rVV10 predicts that orthorhombic C6H5I2N in P212121 (biaxial ε_∥ = +2%, (010) plane) has a calculated lowest direct band-gap energy E_dir of 2.579 eV. r2SCAN gives tetragonal MgLi2SnS4 in I-42m a calculated lowest direct band-gap energy E_dir of 2.763 eV. PBEsol gives tetragonal Pb2SnTiO6 in P4/mmm a calculated lowest direct band-gap energy E_dir of 1.803 eV. HSE06+D3(BJ) gives HfZr2S3Se3 in R3 (-0.5% uniaxial strain along [11-20]) a calculated lowest direct band-gap energy E_dir of 2.072 eV. GLLB-SC gives orthorhombic GeSSe in I212121 a calculated lowest direct band-gap energy E_dir of 3.372 eV. HSE12s predicts that In2Ga3Sb5 in Cm has a calculated lowest direct band-gap energy E_dir of 0.534 eV. When Ga0.6In0.4Sb (alloy, F-43m) is measured, the band gap is 0.4 eV (polycrystal, 300 K, electrical and optical). HSE06+D3(BJ) predicts that triclinic C2H5NO2 in P1 (4 GPa) has a calculated lowest direct band-gap energy E_dir of 6.965 eV. SG4 gives triclinic Nb3O5 in P1 (remark: doubtful: the gap is so narrow that the bands may be crossed or inverted) a calculated lowest direct band-gap energy E_dir of 0.170 eV. LDA gives trigonal TiRuBr6 in P-31m (+1% (0001) biaxial strain, out-of-plane dimension fixed) a calculated lowest direct band-gap energy E_dir of 0.603 eV. r²SCAN0 gives In2CrO6 in I-42m a calculated lowest direct band-gap energy E_dir of 4.428 eV. HSE06 gives tetragonal PbSiN2 in I-42d a calculated lowest direct band-gap energy E_dir of 1.607 eV. PBEsol predicts that delafossite ScCuO2 in R-3m (+4.5% biaxial strain in the (0001) plane, other dimensions held) has a calculated lowest direct band-gap energy E_dir of 2.244 eV. In experiments on unstrained ScCuO2 (3-layer polytype, R-3m), the optical gap is 3.88 eV (powder, UV-vis absorption spectra). TPSSh predicts that trigonal SnSc4Te7 in P-3m1 has a calculated lowest direct band-gap energy E_dir of 1.264 eV. PBE0@PBE predicts that Cd5SeTe4 in I-4 (+6.75% shear strain between [110] and [001]) has a calculated lowest direct band-gap energy E_dir of 1.730 eV. In the lab, unstrained Cd5SeTe4 (alloy, F-43m) shows a band gap of 1.43 eV (photoluminescence). evGW@r²SCAN gives monoclinic ZrGa2F8 in C2/m a calculated lowest direct band-gap energy E_dir of 8.347 eV. HSE06 predicts that Cd5BeS3Se3 in P3m1 has a calculated lowest direct band-gap energy E_dir of 1.765 eV. LDA gives 4H-SiC ([1-100]–[0001] shear strain: +2.4%) a calculated lowest direct band-gap energy E_dir of 3.268 eV. In the lab, unstrained SiC (3C, F-43m) shows a smallest direct gap of 6.0 eV (298 K). rVV10 gives C10H18 in P21/c (at 1.5 GPa) a calculated lowest direct band-gap energy E_dir of 6.217 eV. PBE0 predicts that rock-salt CaO has a calculated lowest direct band-gap energy E_dir of 6.474 eV. In the lab, it shows a smallest direct gap of 6.88 eV (NaCl type, single crystal, 2 K, direct gap at X point). DD-RSH-CAM gives MgAl2O4 in Cmce a calculated lowest direct band-gap energy E_dir of 7.497 eV. r2SCAN gives In5AlAs2P4 in P1 (+0.5% biaxial strain in the (010) plane) a calculated lowest direct band-gap energy E_dir of 1.091 eV. AM05 predicts that rhombohedral KHBr2 in R-3m has a calculated lowest direct band-gap energy E_dir of 4.702 eV. HSE06 predicts that MgBe3SeTe3 in Amm2 has a calculated lowest direct band-gap energy E_dir of 2.247 eV. HSE06 gives monoclinic SnZn2SeS2 in C2/m a calculated lowest direct band-gap energy E_dir of 0.870 eV and an orientationally averaged effective hole mass (harmonic average) of 0.584 m₀. PBEsol gives tetragonal AgAlSiTe4 in I-4 (+2.4% strain applied along the [001] axis) a calculated lowest direct band-gap energy E_dir of 1.447 eV. PBEsol gives rhombohedral ordered In0.6Al0.4P in R3m (biaxial ε_∥ = -1%, (11-20) plane) a calculated lowest direct band-gap energy E_dir of 1.205 eV. Experiment gives In0.6Al0.4P (alloy, P63mc) a band gap of 2.23 eV (nanostructure, 300 K, photoluminescence). GW (G0W0@r²SCAN) predicts that γ-InSe in R3m (-1.2% biaxial strain in the (10-10) plane) has a calculated lowest direct band-gap energy E_dir of 1.377 eV. Measurements on unstrained InSe (rhombohedral, R3m) find a smallest direct gap of 1.35 eV. HSE06 predicts that CaSiF6 in R-3 has a calculated lowest direct band-gap energy E_dir of 9.776 eV and a median photon energy of the optical transitions of 20.04 eV. SOGGA predicts that monoclinic AlGaO3 in C2/c (biaxial ε_∥ = -1.6%, (001) plane) has a calculated lowest direct band-gap energy E_dir of 3.213 eV. Experiment gives AlGaO3 (alloy, R-3c) a band gap of 6.45 eV (film, XPS energy-loss onset). B3PW91 gives Cu2In2SiGeSe8 in C2 a calculated lowest direct band-gap energy E_dir of 2.193 eV. B3PW91 predicts that orthorhombic AlBiSe in Pnma has a calculated lowest direct band-gap energy E_dir of 1.876 eV and a median photon energy of the optical transitions of 4.648 eV. LDA predicts that monoclinic SbAs3Se6 in P21/m (-1.6% strain applied along the [100] axis) has a calculated lowest direct band-gap energy E_dir of 0.631 eV.